When NbZr2TiO8 [C222] is calculated with MACE-MPA-0 (machine-learned potential), the mean atomic volume is 13.8 Å^3/atom.
We ran PET-OMat-S (machine-learned potential) on SrZn2N2 [P2/m] and found that its mean atomic volume is 15.3 Å^3/atom.
When AlSb [F4̄3m] (-0.8% biaxial strain parallel to (001)) is calculated with MACE-MPA-0 (machine-learned potential), the mean atomic volume is 29.7 Å^3/atom. Experimentally, unstrained AlSb (F-43m) has a volume of 28.86 Å³/atom (diffraction).
When RuIrCuAl [P4mm] is calculated with RPBE, the mean atomic volume is 13.7 Å^3/atom.
When MnFe₂Ni₃ [P2/m] (-2.25% biaxial strain parallel to (001)) is calculated with SevenNet-l3i5 (machine-learned potential), the mean atomic volume is 11.0 Å^3/atom.
When ZrSiGe2 [Cm] is calculated with PBEsol, the mean atomic volume is 19.8 Å^3/atom.
When Ir3Ni5Ge2Si6 [Pm] (+2% biaxial strain in the (001) plane) is calculated with PBE, the mean atomic volume is 13.8 Å^3/atom.
We ran PET-OMAD-S+D3(BJ) (machine-learned potential) on Cu4TiS4 [I-42m] (-3% biaxial strain in the (001) plane) and found that its mean atomic volume is 15.7 Å^3/atom.
When ordered Hf₀.₂₅Zr₀.₇₅Se₂ [P3̄m1] is calculated with PET-OMat-S+D3(BJ) (machine-learned potential), the mean atomic volume is 24.4 Å^3/atom.
When CaF2-type NiSi₂ is calculated with revPBE, the mean atomic volume is 13.7 Å^3/atom. In the lab, NiSi2 (Fm-3m) shows a volume of 13.17 Å³/atom (diffraction).
When VReS₂Te₂ [Pm] is calculated with PBE+D3(BJ), the mean atomic volume is 20.2 Å^3/atom.
We ran Stillinger-Weber (force field) on ordered Hg₀.₅Zn₀.₅S₀.₅Te₀.₅ [R3m] (uniaxially strained by +0.5% along [112̄0]) and found that its mean atomic volume is 25.9 Å^3/atom.
When Sr₃HfSn₂O₉ [P4/mmm] is calculated with PBEsol, the mean atomic volume is 13.5 Å^3/atom.
When Sr₂ZrLaO₆ [Fm3̄m] is calculated with LDA, the mean atomic volume is 15.8 Å^3/atom.
We ran PBE on Nb₆SiC₂N₃ [Amm2] (uniaxially strained by +1.6% along [001]) and found that its mean atomic volume is 12.3 Å^3/atom.
When rhombohedral perovskite CsGeBr₃ (-1% biaxial strain parallel to (0001)) is calculated with PBE, the mean atomic volume is 38.5 Å^3/atom.
When ScFeGe [P6̄2m] (-1% biaxial strain parallel to (101̄0)) is calculated with PBE, the mean atomic volume is 15.9 Å^3/atom.
When ordered InTe₀.₅Se₀.₅ [R3m] is calculated with PBE+D3, the mean atomic volume is 33.5 Å^3/atom.
We ran r2SCAN on ordered Mg₀.₂₅Cd₀.₃₇₅Hg₀.₃₇₅Se [P222] and found that its mean atomic volume is 28.5 Å^3/atom.
We ran MACE-MPA-0 (machine-learned potential) on Ti₆GaBSb [P6̄] (uniaxially strained by +0.5% along [0001]) and found that its mean atomic volume is 16.1 Å^3/atom.
We ran PBE on InGaNAs [R3m] and found that its mean atomic volume is 19.7 Å^3/atom.
When KH [Fm3̄m] is calculated with PET-OMat-S+D3(BJ) (machine-learned potential), the mean atomic volume is 21.8 Å^3/atom. When KH (Fm-3m) is measured, the volume is 23.15 Å³/atom (diffraction).
We ran PBE+D3(BJ) on InGe2TaTe8 [Cm] (+0.75% uniaxial strain along [010]) and found that its mean atomic volume is 28.3 Å^3/atom.
We ran MACE-MPA-0 (machine-learned potential) on LuAu₃Al₇ [R3̄c] and found that its mean atomic volume is 17.9 Å^3/atom. Experimentally, it has a volume of 17.52 Å³/atom (diffraction).